## RbNa<sub>2</sub>HoI<sub>6</sub> [C2]
r2SCAN+rVV10 results
shear modulus: 5 GPa
Young's modulus: 13 GPa

## Mn<sub>6</sub>Si<sub>2</sub>B [P-62m]
r2SCAN meta-GGA results
formation energy: -0.22 eV per atom

## LiY<sub>3</sub>Te<sub>4</sub> [I4/mmm]
r2SCAN+rVV10 results
net magnetic moment: 0.00 μB per atom

## cassiterite (SnO<sub>2</sub>)
G₀W₀@r2SCAN (with r2SCAN's spin-orbit coupling added) results
calculated least direct gap by G0W0 with spin-orbit coupling: 3.32 eV
calculated excess of the least direct gap over the band gap by G0W0 with spin-orbit coupling: 0.00 eV

## xanthoconite Ag<sub>3</sub>AsS<sub>3</sub>
DD-r2SCANH with spin-orbit coupling results
calculated band gap: 2.92 eV
expt.: Ag3AsS3 (proustite, R3c): band gap = 1.85 eV (powder, diffuse reflectance spectroscopy)

## ordered Hf<sub>0.875</sub>Zr<sub>0.125</sub>O<sub>2</sub> [P1]
r2SCAN meta-GGA results
lattice thermal conductivity in its best direction at 300 K by the Boltzmann equation in r2SCAN: 10.04 W/(m K)

## Li<sub>5</sub>Cu<sub>2</sub>Fe<sub>5</sub>O<sub>12</sub> [C2]
r2SCAN+U+rVV10 results
shear modulus: 80 GPa
Young's modulus: 202 GPa

## Ga2O3 [C2/m]
a learned potential, Reuss's bound at 300 K, on a structure that the potential relaxed and DFT didn't results
Reuss bulk modulus at 300 K by a learned potential: 184.4 GPa
expt.: Ga2O3 (β, C2/m): bulk modulus = 202 GPa

## Zr<sub>2</sub>Ta<sub>2</sub>C<sub>3</sub> [C2/m]
r2SCAN meta-GGA results
shear modulus: 150 GPa
Young's modulus: 366 GPa

## Hg<sub>2</sub>ZnSe<sub>3</sub> [Imm2]
HSE06 hybrid DFT results
calculated band gap: 0.47 eV

## CaPd<sub>4</sub>Ge<sub>2</sub> [P4<sub>2</sub>/mnm]
r2SCAN meta-GGA results
density: 8.44 g/cm³
energy above competing phases: 8 meV/atom
cohesive energy: 4.43 eV/atom
states at Fermi level: 0.53 per eV per atom

## Mg2ZnO3 [Immm], temperature: 300
r2SCAN meta-GGA results
share of the heat-carrying phonons' scattering that is by four-phonon collisions at 300 K by the Boltzmann equation in r2SCAN: 10.5 %
free path beyond which half of the heat is carried at 300 K by the Boltzmann equation in r2SCAN: 155.8 nm

## SrNi<sub>4</sub>O<sub>8</sub> [R-3m]
r2SCAN+U with independent particles and r2SCAN+U's gap, at long wavelengths results
long-wave birefringence by independent particles: 0.617
long-wave refractive index by independent particles: 2.72

## (01-12) Chevrel-phase PbMo<sub>6</sub>S<sub>8</sub> surface
r2SCAN meta-GGA results
work function: 5.29 eV

## (10-10) Ti<sub>4</sub>SiC<sub>2</sub> surface [P6<sub>3</sub>/mmc]
r2SCAN meta-GGA results
surface energy: 2.20 J/m²

## NaYIrO<sub>4</sub> [Amm2]
r2SCAN meta-GGA results
shear modulus: 65 GPa
Young's modulus: 167 GPa

## Zn<sub>2</sub>GeSiN<sub>4</sub> [P2<sub>1</sub>]
strained cells' levels (r2SCAN, without spin-orbit coupling) results
electrons' deformation potential: 7.0 eV

## Cu<sub>13</sub>Al<sub>3</sub> [Amm2]
r2SCAN meta-GGA results
net magnetic moment: 0.00 μB per atom

## Ba<sub>2</sub>NiZn [R3m]
r2SCAN+rVV10, with independent particles results
film's extinction coefficient k at 193 nm: 1.06
film's refractive index n at 193 nm: 0.96
thickness for an optical density of 3 at 193 nm: 106 nm

## MgPd2In3 [P-4m2]
r2SCAN meta-GGA results
bulk modulus: 83 GPa

## (101) MgSb surface [P4/nmm]
r2SCAN meta-GGA results
work function: 4.35 eV

## Sc6IrZnO [F-43m]
r2SCAN meta-GGA results
net magnetic moment: 0.10 μB per atom

## Lu2CdO4 [Fd-3m]
r2SCAN meta-GGA results
density: 8.54 g/cm³
energy above competing phases: 52 meV/atom
cohesive energy: 6.08 eV/atom

## corundum-type Mg<sub>4</sub>Ta<sub>2</sub>O<sub>9</sub> [P-3c1]
HSE06 hybrid DFT results
volume: 10.8 Å³ per atom
expt.: volume = 10.82 Å³/atom (diffraction)